| crystal | space group | theory | remark | result | measured |
|---|---|---|---|---|---|
| Ni2Si (dinickel silicide) | #62 | the RPA on formation and cohesion (on r²SCAN's orbitals) | - | formation energy by the RPA -0.439 eV per atom; cohesive energy by the RPA 4.77 eV per atom | formation enthalpy = -132 kJ/mol (anti-PbCl2 type, low-temperature form, 298 K) |
| Heusler FeCo2Ge | - | the RPA on formation and cohesion (on r²SCAN's orbitals) | from ferromagnetic hcp Co | formation energy by the RPA -0.147 eV per atom | formation enthalpy = -46 kJ/mol, or -0.12 eV per atom (give or take 0.022, at 298 K, by direct synthesis calorimetry) |
| AlTi2N | #194 | the RPA on formation and cohesion (on r²SCAN's orbitals) | from hcp Ti | formation energy by the RPA -1.177 eV per atom | - |
| scheelite-type SrMoO4 | I41/a | the RPA on formation and cohesion (on r²SCAN's orbitals) | - | formation energy by the RPA -2.65 eV per atom; cohesive energy by the RPA 5.60 eV per atom | formation enthalpy = -370 kcal/mol (298 K) |
| Ir3Zn2Si | P-3m1 | the RPA on formation and cohesion (on r²SCAN's orbitals) | - | formation energy by the RPA -0.42 eV per atom; cohesive energy by the RPA 5.15 eV per atom | - |
| Al(OH)3 | P212121 | the RPA on formation and cohesion (on r²SCAN's orbitals) | - | formation energy by the RPA -1.90 eV per atom; cohesive energy by the RPA 4.41 eV per atom | Al(OH)3 (P21/c): cohesive energy = 716.42 kcal/mol (enthalpy of atomisation at 298.15 K); Al(OH)3 (phase not stated): formation enthalpy = -1.889 eV/atom (298 K) |
| BaLiN | #131 | the RPA on formation and cohesion (on r²SCAN's orbitals) | - | formation energy by the RPA -0.458 eV per atom; cohesive energy by the RPA 3.12 eV per atom | - |
| Hf2LiH6 | #139 | the RPA on formation and cohesion (on r²SCAN's orbitals) | - | formation energy by the RPA -0.42 eV per atom; cohesive energy by the RPA 3.54 eV per atom | - |
| Zr8N5 | #166 | the RPA on formation and cohesion (on r²SCAN's orbitals) | from hcp Zr | formation energy by the RPA -1.45 eV per atom | - |
| famatinite Cu3SbS4 | I-42m | the RPA on formation and cohesion (on r²SCAN's orbitals) | - | formation energy by the RPA -0.30 eV per atom; cohesive energy by the RPA 3.23 eV per atom | formation enthalpy = -200 kJ/mol (298 K, EMF) |
| Ga2Pd2La | #129 | the RPA on formation and cohesion (on r²SCAN's orbitals) | - | formation energy by the RPA -0.842 eV per atom | - |
| MgY4S7 | #8 | the RPA on formation and cohesion (on r²SCAN's orbitals) | - | formation energy by the RPA -2.29 eV per atom; cohesive energy by the RPA 5.43 eV per atom | - |
| SiSeS | Ima2 | the RPA on formation and cohesion (on r²SCAN's orbitals) | - | formation energy by the RPA -0.63 eV per atom; cohesive energy by the RPA 3.82 eV per atom | - |
| PtLa2 | #123 | the RPA on formation and cohesion (on r²SCAN's orbitals) | - | formation energy by the RPA -0.576 eV per atom | - |
| Pt2YB | #180 | the RPA on formation and cohesion (on r²SCAN's orbitals) | - | formation energy by the RPA -1.04 eV per atom; cohesive energy by the RPA 6.30 eV per atom | - |
| Rb2NaScF6 | Fm-3m | the RPA on formation and cohesion (on r²SCAN's orbitals) | - | formation energy by the RPA -3.55 eV per atom | - |
| Ti3Fe2Be | P4/mmm | the RPA on formation and cohesion (on r²SCAN's orbitals) | from hcp Ti | formation energy by the RPA -0.313 eV per atom | - |
| RhSn | Pnma | the RPA on formation and cohesion (on r²SCAN's orbitals) | from white Sn | formation energy by the RPA -0.54 eV per atom | - |
| SnPbO4 | #65 | the RPA on formation and cohesion (on r²SCAN's orbitals) | from white Sn | formation energy by the RPA -1.43 eV per atom | - |
| Ru2CsAs2 | #139 | the RPA on formation and cohesion (on r²SCAN's orbitals) | from grey As | formation energy by the RPA -0.42 eV per atom | - |
| PtTi6Sb | #200 | the RPA on formation and cohesion (on r²SCAN's orbitals) | from hcp Ti | formation energy by the RPA -0.52 eV per atom | - |
| PbCl2-type BaBrCl | Pnma | the RPA on formation and cohesion (on r²SCAN's orbitals) | - | formation energy by the RPA -2.71 eV per atom; cohesive energy by the RPA 4.09 eV per atom | - |
| Al4SiC4 | P63mc | the RPA on formation and cohesion (on r²SCAN's orbitals) | - | formation energy by the RPA -0.26 eV per atom; cohesive energy by the RPA 5.34 eV per atom | - |
| TiCrTe4 | #12 | the RPA on formation and cohesion (on r²SCAN's orbitals) | from hcp Ti | formation energy by the RPA -0.53 eV per atom | - |
| orthorhombic copper germanide | - | the RPA on formation and cohesion (on r²SCAN's orbitals) | - | formation energy by the RPA -0.02 eV per atom; cohesive energy by the RPA 3.43 eV per atom | - |
| AgGe | #139 | the RPA on formation and cohesion (on r²SCAN's orbitals) | - | formation energy by the RPA 0.54 eV per atom; cohesive energy by the RPA 2.77 eV per atom | - |
| AlAsO3 (aluminum arsenite) | #148 | the RPA on formation and cohesion (on r²SCAN's orbitals) | from grey As | formation energy by the RPA -2.39 eV per atom | - |
| ordered ZrSe1.5S1.5 | #6 | the RPA on formation and cohesion (on r²SCAN's orbitals) | from hcp Zr | formation energy by the RPA -1.27 eV per atom | - |
| rock-salt lanthanum phosphide | - | the RPA on formation and cohesion (on r²SCAN's orbitals) | - | formation energy by the RPA -1.70 eV per atom | formation enthalpy = -72.2 kcal/mol (NaCl type) |
| ZrSiO4 (zirconium silicate) | #141 | the RPA on formation and cohesion (on r²SCAN's orbitals) | from hcp Zr | formation energy by the RPA -3.41 eV per atom | formation enthalpy = -2033.4 kJ/mol, or -3.5125 eV/atom (zircon, 298 K) |
| PtTi3N | #221 | the RPA on formation and cohesion (on r²SCAN's orbitals) | from hcp Ti | formation energy by the RPA -1.22 eV per atom | - |
| beta-tellurium trioxide | - | the RPA on formation and cohesion (on r²SCAN's orbitals) | - | formation energy by the RPA -0.97 eV per atom; cohesive energy by the RPA 3.37 eV per atom | formation enthalpy = -348 kJ/mol, or -0.902 eV/atom (298 K) |